| Compound | Space group | Method | Remark | Result | experiment |
|---|---|---|---|---|---|
| AuScS₂ | R-3m, No. 166 | r²SCAN | - | aa component of the lattice thermal conductivity tensor at 300 K (BTE with r2SCAN force constants) 6.86 W/mK; phonon thermal conductivity along b at 300 K from r²SCAN Boltzmann transport calculations 6.86 W/mK; κph ∥ c (300 K, BTE, r2SCAN) 9.49 W/mK; phonon MFP at 50% of cumulative κL at 300 K from the Boltzmann transport equation with r2SCAN 29.2 nm; κL (avg., isotopically pure, 300 K, r2SCAN-BTE) 7.76 W/mK; relative weight of four-phonon processes in the scattering of heat-conducting phonons at 300 K (r2SCAN Boltzmann transport) 12.1 % | - |
| Ca₆N₃I₂Cl | P-3m1, No. 164 | r²SCAN | - | aa component of the lattice thermal conductivity tensor at 300 K (BTE with r2SCAN force constants) 4.96 W/mK; phonon thermal conductivity along b at 300 K from r²SCAN Boltzmann transport calculations 4.96 W/mK; κph ∥ c (300 K, BTE, r2SCAN) 1.42 W/mK; phonon MFP at 50% of cumulative κL at 300 K from the Boltzmann transport equation with r2SCAN 9.3 nm; κL (avg., isotopically pure, 300 K, r2SCAN-BTE) 3.81 W/mK; relative weight of four-phonon processes in the scattering of heat-conducting phonons at 300 K (r2SCAN Boltzmann transport) 7.0 % | - |
| ordered GaSe₀.₇₅S₀.₂₅ | P6₃mc, No. 186 | r²SCAN+rVV10 | - | aa component of the lattice thermal conductivity tensor at 300 K (BTE with r2SCAN force constants) 25.20 W/mK; phonon thermal conductivity along b at 300 K from r²SCAN Boltzmann transport calculations 25.20 W/mK; κph ∥ c (300 K, BTE, r2SCAN) 0.94 W/mK; phonon MFP at 50% of cumulative κL at 300 K from the Boltzmann transport equation with r2SCAN 108.5 nm; κL (avg., isotopically pure, 300 K, r2SCAN-BTE) 18.09 W/mK; relative weight of four-phonon processes in the scattering of heat-conducting phonons at 300 K (r2SCAN Boltzmann transport) 9.0 % | - |
| gamma-Er₂Si₂O₇ | - | r²SCAN | - | aa component of the lattice thermal conductivity tensor at 300 K (BTE with r2SCAN force constants) 6.13 W/mK; phonon thermal conductivity along b at 300 K from r²SCAN Boltzmann transport calculations 5.62 W/mK; κph ∥ c (300 K, BTE, r2SCAN) 6.36 W/mK; phonon MFP at 50% of cumulative κL at 300 K from the Boltzmann transport equation with r2SCAN 55.3 nm; κL (avg., isotopically pure, 300 K, r2SCAN-BTE) 6.12 W/mK; relative weight of four-phonon processes in the scattering of heat-conducting phonons at 300 K (r2SCAN Boltzmann transport) 10.0 % | Er2Si2O7 (C2/m): thermal conductivity = 4.6 W/(m K) (polycrystal, 295 K, steady-state thermoreflectance) |
| ZnAlSbTe | R3m, No. 160 | r²SCAN | - | aa component of the lattice thermal conductivity tensor at 300 K (BTE with r2SCAN force constants) 16.05 W/mK; phonon thermal conductivity along b at 300 K from r²SCAN Boltzmann transport calculations 16.05 W/mK; κph ∥ c (300 K, BTE, r2SCAN) 14.43 W/mK; phonon MFP at 50% of cumulative κL at 300 K from the Boltzmann transport equation with r2SCAN 91.8 nm; κL (avg., isotopically pure, 300 K, r2SCAN-BTE) 16.13 W/mK; relative weight of four-phonon processes in the scattering of heat-conducting phonons at 300 K (r2SCAN Boltzmann transport) 15.0 % | - |
| Zn2Te3O8 | C2/c | r²SCAN | - | aa component of the lattice thermal conductivity tensor at 300 K (BTE with r2SCAN force constants) 1.95 W/mK; phonon thermal conductivity along b at 300 K from r²SCAN Boltzmann transport calculations 1.61 W/mK; κph ∥ c (300 K, BTE, r2SCAN) 1.96 W/mK; phonon MFP at 50% of cumulative κL at 300 K from the Boltzmann transport equation with r2SCAN 11.7 nm; κL (avg., isotopically pure, 300 K, r2SCAN-BTE) 1.80 W/mK; relative weight of four-phonon processes in the scattering of heat-conducting phonons at 300 K (r2SCAN Boltzmann transport) 17.0 % | - |
| fergusonite LuTaO₄ | C2/c, No. 15 | r²SCAN | - | aa component of the lattice thermal conductivity tensor at 300 K (BTE with r2SCAN force constants) 6.77 W/mK; phonon thermal conductivity along b at 300 K from r²SCAN Boltzmann transport calculations 4.25 W/mK; κph ∥ c (300 K, BTE, r2SCAN) 6.56 W/mK; phonon MFP at 50% of cumulative κL at 300 K from the Boltzmann transport equation with r2SCAN 21.8 nm; κL (avg., isotopically pure, 300 K, r2SCAN-BTE) 5.74 W/mK; relative weight of four-phonon processes in the scattering of heat-conducting phonons at 300 K (r2SCAN Boltzmann transport) 5.2 % | - |
| ErTeI | Pmmn, No. 59 | r²SCAN+rVV10 | - | aa component of the lattice thermal conductivity tensor at 300 K (BTE with r2SCAN force constants) 4.40 W/mK; phonon thermal conductivity along b at 300 K from r²SCAN Boltzmann transport calculations 4.09 W/mK; κph ∥ c (300 K, BTE, r2SCAN) 0.57 W/mK; phonon MFP at 50% of cumulative κL at 300 K from the Boltzmann transport equation with r2SCAN 22.7 nm; κL (avg., isotopically pure, 300 K, r2SCAN-BTE) 3.04 W/mK; relative weight of four-phonon processes in the scattering of heat-conducting phonons at 300 K (r2SCAN Boltzmann transport) 15.1 % | - |
| FeB2 | Pnma | r²SCAN | - | aa component of the lattice thermal conductivity tensor at 300 K (BTE with r2SCAN force constants) 50.54 W/mK; phonon thermal conductivity along b at 300 K from r²SCAN Boltzmann transport calculations 56.94 W/mK; κph ∥ c (300 K, BTE, r2SCAN) 51.65 W/mK; phonon MFP at 50% of cumulative κL at 300 K from the Boltzmann transport equation with r2SCAN 79.5 nm; κL (avg., isotopically pure, 300 K, r2SCAN-BTE) 55.82 W/mK; relative weight of four-phonon processes in the scattering of heat-conducting phonons at 300 K (r2SCAN Boltzmann transport) 2.0 % | - |
| Kurrol's salt (NaPO₃) | P2₁/c, No. 14 | r²SCAN | - | aa component of the lattice thermal conductivity tensor at 300 K (BTE with r2SCAN force constants) 1.00 W/mK; phonon thermal conductivity along b at 300 K from r²SCAN Boltzmann transport calculations 1.69 W/mK; κph ∥ c (300 K, BTE, r2SCAN) 1.00 W/mK; phonon MFP at 50% of cumulative κL at 300 K from the Boltzmann transport equation with r2SCAN 3.2 nm; κL (avg., isotopically pure, 300 K, r2SCAN-BTE) 1.21 W/mK; relative weight of four-phonon processes in the scattering of heat-conducting phonons at 300 K (r2SCAN Boltzmann transport) 28.6 % | - |
| K₂NaGaP₂ | Ibam, No. 72 | r²SCAN | - | aa component of the lattice thermal conductivity tensor at 300 K (BTE with r2SCAN force constants) 2.14 W/mK; phonon thermal conductivity along b at 300 K from r²SCAN Boltzmann transport calculations 1.43 W/mK; κph ∥ c (300 K, BTE, r2SCAN) 3.18 W/mK; phonon MFP at 50% of cumulative κL at 300 K from the Boltzmann transport equation with r2SCAN 21.4 nm; κL (avg., isotopically pure, 300 K, r2SCAN-BTE) 2.26 W/mK; relative weight of four-phonon processes in the scattering of heat-conducting phonons at 300 K (r2SCAN Boltzmann transport) 10.0 % | - |
| ordered In₁.₇₅Ga₀.₂₅O₃ | C2/c, No. 15 | r²SCAN | - | aa component of the lattice thermal conductivity tensor at 300 K (BTE with r2SCAN force constants) 8.75 W/mK; phonon thermal conductivity along b at 300 K from r²SCAN Boltzmann transport calculations 9.05 W/mK; κph ∥ c (300 K, BTE, r2SCAN) 9.07 W/mK; phonon MFP at 50% of cumulative κL at 300 K from the Boltzmann transport equation with r2SCAN 95.3 nm; κL (avg., isotopically pure, 300 K, r2SCAN-BTE) 9.15 W/mK; relative weight of four-phonon processes in the scattering of heat-conducting phonons at 300 K (r2SCAN Boltzmann transport) 2.8 % | - |
| Sm₂AlS | Cmcm, No. 63 | r²SCAN | without scattering by electrons; metallic, and in good metals electrons carry most of the heat; the lattice part leaves out scattering by electrons, so may be too high | aa component of the lattice thermal conductivity tensor at 300 K (BTE with r2SCAN force constants) 8.68 W/mK; phonon thermal conductivity along b at 300 K from r²SCAN Boltzmann transport calculations 5.22 W/mK; κph ∥ c (300 K, BTE, r2SCAN) 10.18 W/mK; κL (avg., isotopically pure, 300 K, r2SCAN-BTE) 8.52 W/mK; largest principal value of the r2SCAN BTE lattice thermal conductivity tensor at 300 K 10.18 W/mK | - |
| RaSrMgP₂ | Cmc2₁, No. 36 | r²SCAN+rVV10 | - | aa component of the lattice thermal conductivity tensor at 300 K (BTE with r2SCAN force constants) 3.15 W/mK; phonon thermal conductivity along b at 300 K from r²SCAN Boltzmann transport calculations 1.16 W/mK; κph ∥ c (300 K, BTE, r2SCAN) 2.14 W/mK; phonon MFP at 50% of cumulative κL at 300 K from the Boltzmann transport equation with r2SCAN 33.9 nm; κL (avg., isotopically pure, 300 K, r2SCAN-BTE) 2.16 W/mK; relative weight of four-phonon processes in the scattering of heat-conducting phonons at 300 K (r2SCAN Boltzmann transport) 4.8 % | - |
| Sc3RhO | Cmcm | r²SCAN | without scattering by electrons; metallic, and in good metals electrons carry most of the heat; the lattice part leaves out scattering by electrons, so may be too high | aa component of the lattice thermal conductivity tensor at 300 K (BTE with r2SCAN force constants) 5.70 W/mK; phonon thermal conductivity along b at 300 K from r²SCAN Boltzmann transport calculations 2.90 W/mK; κph ∥ c (300 K, BTE, r2SCAN) 4.11 W/mK; κL (avg., isotopically pure, 300 K, r2SCAN-BTE) 4.24 W/mK; largest principal value of the r2SCAN BTE lattice thermal conductivity tensor at 300 K 5.70 W/mK | - |
| YCuS₂ | Pnma, No. 62 | r²SCAN | - | aa component of the lattice thermal conductivity tensor at 300 K (BTE with r2SCAN force constants) 1.74 W/mK; phonon thermal conductivity along b at 300 K from r²SCAN Boltzmann transport calculations 2.03 W/mK; κph ∥ c (300 K, BTE, r2SCAN) 1.49 W/mK; phonon MFP at 50% of cumulative κL at 300 K from the Boltzmann transport equation with r2SCAN 25.6 nm; κL (avg., isotopically pure, 300 K, r2SCAN-BTE) 1.76 W/mK; relative weight of four-phonon processes in the scattering of heat-conducting phonons at 300 K (r2SCAN Boltzmann transport) 21.7 % | - |
| TmVO₄ | I4₁/amd, No. 141 | r²SCAN | - | aa component of the lattice thermal conductivity tensor at 300 K (BTE with r2SCAN force constants) 6.89 W/mK; phonon thermal conductivity along b at 300 K from r²SCAN Boltzmann transport calculations 6.89 W/mK; κph ∥ c (300 K, BTE, r2SCAN) 8.45 W/mK; phonon MFP at 50% of cumulative κL at 300 K from the Boltzmann transport equation with r2SCAN 29.9 nm; κL (avg., isotopically pure, 300 K, r2SCAN-BTE) 7.42 W/mK; relative weight of four-phonon processes in the scattering of heat-conducting phonons at 300 K (r2SCAN Boltzmann transport) 6.7 % | - |
| LiTa₃O₈ | P2₁/c, No. 14 | r²SCAN | - | aa component of the lattice thermal conductivity tensor at 300 K (BTE with r2SCAN force constants) 3.04 W/mK; phonon thermal conductivity along b at 300 K from r²SCAN Boltzmann transport calculations 3.97 W/mK; κph ∥ c (300 K, BTE, r2SCAN) 2.99 W/mK; phonon MFP at 50% of cumulative κL at 300 K from the Boltzmann transport equation with r2SCAN 32.1 nm; κL (avg., isotopically pure, 300 K, r2SCAN-BTE) 3.29 W/mK; relative weight of four-phonon processes in the scattering of heat-conducting phonons at 300 K (r2SCAN Boltzmann transport) 5.8 % | - |
| Ge(SeO4)2 | C2/c | r²SCAN+rVV10 | - | aa component of the lattice thermal conductivity tensor at 300 K (BTE with r2SCAN force constants) 3.37 W/mK; phonon thermal conductivity along b at 300 K from r²SCAN Boltzmann transport calculations 1.32 W/mK; κph ∥ c (300 K, BTE, r2SCAN) 7.01 W/mK; phonon MFP at 50% of cumulative κL at 300 K from the Boltzmann transport equation with r2SCAN 17.5 nm; κL (avg., isotopically pure, 300 K, r2SCAN-BTE) 3.07 W/mK; relative weight of four-phonon processes in the scattering of heat-conducting phonons at 300 K (r2SCAN Boltzmann transport) 15.2 % | - |
| pyrite-type MgTe₂ | Pa-3, No. 205 | r²SCAN+rVV10 | - | aa component of the lattice thermal conductivity tensor at 300 K (BTE with r2SCAN force constants) 4.39 W/mK; phonon thermal conductivity along b at 300 K from r²SCAN Boltzmann transport calculations 4.39 W/mK; κph ∥ c (300 K, BTE, r2SCAN) 4.39 W/mK; phonon MFP at 50% of cumulative κL at 300 K from the Boltzmann transport equation with r2SCAN 32.3 nm; κL (avg., isotopically pure, 300 K, r2SCAN-BTE) 4.89 W/mK; relative weight of four-phonon processes in the scattering of heat-conducting phonons at 300 K (r2SCAN Boltzmann transport) 21.5 % | - |
| LuGeO3Cl | C2/m | r²SCAN | - | aa component of the lattice thermal conductivity tensor at 300 K (BTE with r2SCAN force constants) 5.10 W/mK; phonon thermal conductivity along b at 300 K from r²SCAN Boltzmann transport calculations 6.28 W/mK; κph ∥ c (300 K, BTE, r2SCAN) 2.79 W/mK; phonon MFP at 50% of cumulative κL at 300 K from the Boltzmann transport equation with r2SCAN 27.9 nm; κL (avg., isotopically pure, 300 K, r2SCAN-BTE) 4.61 W/mK; relative weight of four-phonon processes in the scattering of heat-conducting phonons at 300 K (r2SCAN Boltzmann transport) 6.0 % | - |
| Ga2SiTe | I-42d | r²SCAN | - | aa component of the lattice thermal conductivity tensor at 300 K (BTE with r2SCAN force constants) 12.23 W/mK; phonon thermal conductivity along b at 300 K from r²SCAN Boltzmann transport calculations 12.23 W/mK; κph ∥ c (300 K, BTE, r2SCAN) 10.89 W/mK; phonon MFP at 50% of cumulative κL at 300 K from the Boltzmann transport equation with r2SCAN 151.3 nm; κL (avg., isotopically pure, 300 K, r2SCAN-BTE) 12.17 W/mK; relative weight of four-phonon processes in the scattering of heat-conducting phonons at 300 K (r2SCAN Boltzmann transport) 9.7 % | - |
| Zn2OS | I-42d | r²SCAN | - | aa component of the lattice thermal conductivity tensor at 300 K (BTE with r2SCAN force constants) 20.56 W/mK; phonon thermal conductivity along b at 300 K from r²SCAN Boltzmann transport calculations 20.56 W/mK; κph ∥ c (300 K, BTE, r2SCAN) 22.06 W/mK; phonon MFP at 50% of cumulative κL at 300 K from the Boltzmann transport equation with r2SCAN 178.3 nm; κL (avg., isotopically pure, 300 K, r2SCAN-BTE) 22.31 W/mK; relative weight of four-phonon processes in the scattering of heat-conducting phonons at 300 K (r2SCAN Boltzmann transport) 11.6 % | - |
| Ca₄RuO₆ | R-3c, No. 167 | r²SCAN | without scattering by spins | aa component of the lattice thermal conductivity tensor at 300 K (BTE with r2SCAN force constants) 4.09 W/mK; phonon thermal conductivity along b at 300 K from r²SCAN Boltzmann transport calculations 4.09 W/mK; κph ∥ c (300 K, BTE, r2SCAN) 6.96 W/mK; κL (avg., isotopically pure, 300 K, r2SCAN-BTE) 5.08 W/mK; largest principal value of the r2SCAN BTE lattice thermal conductivity tensor at 300 K 6.96 W/mK | - |
| LaGeSbO₆ | P312, No. 149 | r²SCAN | - | aa component of the lattice thermal conductivity tensor at 300 K (BTE with r2SCAN force constants) 10.07 W/mK; phonon thermal conductivity along b at 300 K from r²SCAN Boltzmann transport calculations 10.07 W/mK; κph ∥ c (300 K, BTE, r2SCAN) 7.58 W/mK; phonon MFP at 50% of cumulative κL at 300 K from the Boltzmann transport equation with r2SCAN 30.0 nm; κL (avg., isotopically pure, 300 K, r2SCAN-BTE) 9.30 W/mK; relative weight of four-phonon processes in the scattering of heat-conducting phonons at 300 K (r2SCAN Boltzmann transport) 4.0 % | - |
| CdSbP | C2 | r²SCAN+rVV10 | - | aa component of the lattice thermal conductivity tensor at 300 K (BTE with r2SCAN force constants) 3.30 W/mK; phonon thermal conductivity along b at 300 K from r²SCAN Boltzmann transport calculations 2.16 W/mK; κph ∥ c (300 K, BTE, r2SCAN) 2.46 W/mK; phonon MFP at 50% of cumulative κL at 300 K from the Boltzmann transport equation with r2SCAN 55.6 nm; κL (avg., isotopically pure, 300 K, r2SCAN-BTE) 2.59 W/mK; relative weight of four-phonon processes in the scattering of heat-conducting phonons at 300 K (r2SCAN Boltzmann transport) 10.0 % | - |
| BaSiN₂ | Cmce, No. 64 | r²SCAN+rVV10 | - | aa component of the lattice thermal conductivity tensor at 300 K (BTE with r2SCAN force constants) 10.58 W/mK; phonon thermal conductivity along b at 300 K from r²SCAN Boltzmann transport calculations 4.76 W/mK; κph ∥ c (300 K, BTE, r2SCAN) 10.19 W/mK; phonon MFP at 50% of cumulative κL at 300 K from the Boltzmann transport equation with r2SCAN 37.7 nm; κL (avg., isotopically pure, 300 K, r2SCAN-BTE) 8.57 W/mK; relative weight of four-phonon processes in the scattering of heat-conducting phonons at 300 K (r2SCAN Boltzmann transport) 4.8 % | - |
| Ga₄SnSb₂Se | I-42m, No. 121 | r²SCAN+rVV10 | - | aa component of the lattice thermal conductivity tensor at 300 K (BTE with r2SCAN force constants) 11.65 W/mK; phonon thermal conductivity along b at 300 K from r²SCAN Boltzmann transport calculations 11.65 W/mK; κph ∥ c (300 K, BTE, r2SCAN) 9.62 W/mK; phonon MFP at 50% of cumulative κL at 300 K from the Boltzmann transport equation with r2SCAN 152.2 nm; κL (avg., isotopically pure, 300 K, r2SCAN-BTE) 11.17 W/mK; relative weight of four-phonon processes in the scattering of heat-conducting phonons at 300 K (r2SCAN Boltzmann transport) 12.8 % | - |
| ordered Hg₀.₁₂₅Cd₀.₈₇₅Te | F-43m, No. 216 | r²SCAN+rVV10 | - | aa component of the lattice thermal conductivity tensor at 300 K (BTE with r2SCAN force constants) 1.79 W/mK; phonon thermal conductivity along b at 300 K from r²SCAN Boltzmann transport calculations 1.79 W/mK; κph ∥ c (300 K, BTE, r2SCAN) 1.79 W/mK; phonon MFP at 50% of cumulative κL at 300 K from the Boltzmann transport equation with r2SCAN 38.1 nm; κL (avg., isotopically pure, 300 K, r2SCAN-BTE) 1.80 W/mK; relative weight of four-phonon processes in the scattering of heat-conducting phonons at 300 K (r2SCAN Boltzmann transport) 33.1 % | - |
| Cd₂ZnSe₃ | Imm2, No. 44 | r²SCAN | - | aa component of the lattice thermal conductivity tensor at 300 K (BTE with r2SCAN force constants) 5.99 W/mK; phonon thermal conductivity along b at 300 K from r²SCAN Boltzmann transport calculations 5.37 W/mK; κph ∥ c (300 K, BTE, r2SCAN) 5.67 W/mK; phonon MFP at 50% of cumulative κL at 300 K from the Boltzmann transport equation with r2SCAN 141.7 nm; κL (avg., isotopically pure, 300 K, r2SCAN-BTE) 5.77 W/mK; relative weight of four-phonon processes in the scattering of heat-conducting phonons at 300 K (r2SCAN Boltzmann transport) 20.1 % | Cd2ZnSe3 (alloy, P63mc): thermal conductivity = 2.449 W/(m K) (295 K, photopyroelectric diffusivity and effusivity) |
| BiSb | R3m, No. 160 | r²SCAN+rVV10 | without scattering by electrons | aa component of the lattice thermal conductivity tensor at 300 K (BTE with r2SCAN force constants) 5.40 W/mK; phonon thermal conductivity along b at 300 K from r²SCAN Boltzmann transport calculations 5.40 W/mK; κph ∥ c (300 K, BTE, r2SCAN) 3.12 W/mK; κL (avg., isotopically pure, 300 K, r2SCAN-BTE) 4.66 W/mK; largest principal value of the r2SCAN BTE lattice thermal conductivity tensor at 300 K 5.40 W/mK | - |
| Cu₂GaAlTe₄ | I-4, No. 82 | r²SCAN+rVV10 | - | aa component of the lattice thermal conductivity tensor at 300 K (BTE with r2SCAN force constants) 12.32 W/mK; phonon thermal conductivity along b at 300 K from r²SCAN Boltzmann transport calculations 12.32 W/mK; κph ∥ c (300 K, BTE, r2SCAN) 12.09 W/mK; phonon MFP at 50% of cumulative κL at 300 K from the Boltzmann transport equation with r2SCAN 277.6 nm; κL (avg., isotopically pure, 300 K, r2SCAN-BTE) 12.50 W/mK; relative weight of four-phonon processes in the scattering of heat-conducting phonons at 300 K (r2SCAN Boltzmann transport) 16.0 % | - |